Calculated properties

formula; space group; case; theory; remark; result; expt.
MnNi₈Cu₂; C2/m, monoclinic; -; PET-OMat-S (machine-learned potential); -; ΔE_f -0.02 eV per atom; -
TiNbCo₂Cu; Ama2, orthorhombic; -; MACE-MPA-0 (machine-learned potential); -; ΔE_f -0.16 eV per atom; -
Sc₃C₂; P3̄m1, trigonal; -; r²SCAN+SOC; -; cell volume per atom 16.7 Å³ per atom; -
RuCo₂IrRh₂Al₆; Pmm2, orthorhombic; ordered Pmm2 structure with 17% unlike-atom pairs; HSE; -; calculated VBM–CBM gap 0.00 eV; -
Au₄MnTe₄; I4̄2m, tetragonal; -; r²SCAN; -; ΔE_f -0.12 eV per atom; -
CH₆BF₄N₃; R3m, rhombohedral; pressure: 3 GPa; r²SCAN+D3(BJ); -; lowest zone-center optical phonon frequency (negative if imaginary) -30.75 cm^-1; -
MgMn₄S₃Se₂; R3m, rhombohedral; -; MACE-MPA-0 (machine-learned potential); not the ground state; incompressibility 41 GPa; -
Co3CuAl3; R3m; -; PET-OMat-S (machine-learned potential); -; ΔE_f -0.07 eV per atom; -
ZrMnZn₃Hg; R3m, rhombohedral; uniaxial ε_[0001] = +2.4%, ε_⊥ = 0; GGA-PBEsol; -; net spin moment 0.23 Bohr magnetons per atom; -
Sc₅Ag₄Zn; P4/mmm, tetragonal; -1.5% uniaxial strain parallel to [110]; r²SCAN; -; "mean density of states in a window of roughly ±0.2 eV centred on E_F 0.734 states/eV per atom; uniaxial stress σ (positive in tension) -1.326 GPa"; -
BaLiBi; P6₃/mmc, hexagonal; -; GGA-PBEsol; -; "elastic stiffness constant C33 39.29 GPa; elastic stiffness constant C44 25.99 GPa; Poisson's ratio (Voigt–Reuss–Hill average) 0.193; polycrystalline P-wave velocity 3.150 km s⁻¹; speed of sound (shear waves, polycrystal) 1.942 km s⁻¹; Debye temperature (elastic) 200.7 K"; -
Sc₆Ga₂N; Fm3̄m, cubic; -; GGA-PBEsol; -; lowest zone-center optical phonon frequency (negative if imaginary) 84.72 cm^-1; -
Na₂ScCrSe₄; P2/m, monoclinic; up-up-down spin configuration; B1WC; -; net spin moment 0.12 Bohr magnetons per atom; -
MnIrO4; P2/m; -2% biaxial strain in the (100) plane; r²SCAN+rVV10; doubtful; "unit-cell edge length a 4.727 Å; lattice constant b 2.936 Å; c-axis lattice parameter 5.044 Å; mass density 7.894 g/cm3; mean NN distance 1.918 Å; minimum distance from Mn to its nearest neighbors 1.893 Å"; -
HfWMn₄; F4̄3m, cubic; uniaxial ε_[111] = +4.5%, ε_⊥ = 0; GGA-PBEsol; -; calculated VBM–CBM gap 0.00 eV; -
TiNi₄Zn₂Ge; P4/mmm, tetragonal; ordered P4/mmm structure with 100% unlike-atom pairs; GGA-PBEsol; -; mean density of states in a window of roughly ±0.4 eV centred on E_F 0.673 states/eV per atom; -
MgPtO₃; P6₃22, hexagonal; -; r²SCAN; -; calculated minimum vertical band gap 2.413 eV; -
TiBi₂Sb; Cmc2₁, orthorhombic; -; HSE; without LO-TO splitting; maximum zone-center phonon frequency (no LO-TO splitting) 210 cm^-1; -
IrPt₂CoAl₄; Cmmm, orthorhombic; -; r²SCAN; -; ΔE_f -0.88 eV per atom; -
Sc2S2Te; I4/mmm; -; HSE; -; calculated minimum vertical band gap 1.415 eV; -
Al₂GaP₂As; I4mm, tetragonal; -; HSE03; -; mean density of states in a window of roughly ±0.2 eV centred on E_F 0.343 states/eV per atom; -
Ca₈Pd; Fm3̄m, cubic; -; mBEEF; -; cell volume per atom 41.5 Å³ per atom; -
MgPt₂Ga; Fm3̄m, cubic; -; WC; -; "mean density of states in a window of roughly ±0.2 eV centred on E_F 0.436 states/eV per atom; Fermi velocity averaged over the Fermi surface 7.944 10⁵ m/s"; -
chalcopyrite CuGaTe₂; -; +1.5% uniaxial strain parallel to [100]; GLLB-SC; -; directional harmonic mean hole mass ⟨1/m_h*⟩⁻¹ 0.157 m_0; CuGaTe2 (I-42d): hole mass 0.65 m_e (powder, doped, 300 K, density-of-states mass from measured Seebeck and Hall data)
MoVTe4; P-3m1; +1% biaxial strain in the (0001) plane; rev-vdW-DF2; -; net spin moment 0.14 Bohr magnetons per atom; -
ordered In₀.₈Al₀.₂P₀.₆Sb₀.₂As₀.₂; Cm, monoclinic; ordered P1 structure with 67% unlike-atom pairs; HSE; -; calculated VBM–CBM gap 1.05 eV; -
C₅H₄Br₂OS₂; C2/c, monoclinic; -; DD-r²SCANH+SOC; -; calculated VBM–CBM gap 4.67 eV; -
AlSiSb; P3m1, trigonal; (112̄0)-plane biaxial strain: +3%, cell clamped out of plane; M06-2X; -; calculated minimum vertical band gap 2.189 eV; -
Mg2Pt4AlGa3; C2/c; -; r²SCAN; -; "mean density of states in a window of roughly ±0.4 eV centred on E_F 0.328 states/eV per atom; total-energy difference E − E(ordered Fmm2) -0.910 meV per atom"; -
PbBi2O6; P-31m; -; r²SCAN; -; cell volume per atom 16.1 Å³ per atom; -
CsNa₂TaSe₄; I4̄2m, tetragonal; -; PET-MAD-S 1.6+D3(BJ) (machine-learned potential); -; "isotropic shear modulus μ (Hill approximation) 5.84 GPa; Hill Young's modulus E_H 16.08 GPa; elastic stiffness constant C11 41.13 GPa; elastic stiffness constant C12 19.24 GPa; elastic stiffness constant C13 12.18 GPa; elastic stiffness constant C33 30.08 GPa"; -
Zr₄AsSe₅; C2/m, monoclinic; under biaxial strain of +2.4% in the (001) plane; v2-sregTM; -; mean density of states in a window of roughly ±0.2 eV centred on E_F 0.432 states/eV per atom; -